formula & space group & system & theory & computed minimum direct band gap [eV] & measured \\
\hline
monoclinic Mg₄IBr₇ & Cm, monoclinic & - & PBE0 & 4.729 & - \\
YSc2InN4 & I4/mmm & - & LDA & 0.589 & - \\
tetragonal Hf₂GeSiO₈ & I4̄m2, tetragonal & on the lattice of Hf2SnSiO8 & mBJ & 5.964 & - \\
trigonal InSc₃Al₂N₆ & P3m1, trigonal & on the lattice of InGa3Al2N6 & HSE06 & 3.144 & - \\
monoclinic Ge₃Si₃N₈ & Pm, monoclinic & -1.5% uniaxial strain along [010] & HSE06@PBE & 4.931 & - \\
monoclinic GeC₃O₈ & C2, monoclinic & - & BLYP & 4.287 & - \\
monoclinic YScSi₂O₇ & C2, monoclinic & - & HSE06 & 6.684 & - \\
orthorhombic SiO₂ & C222₁, orthorhombic & +3% uniaxial strain along [001] & r2SCAN & 6.268 & unstrained SiO2 (P42/mnm): optical gap 8.75 eV (single crystal, 290 K, optical absorption threshold) \\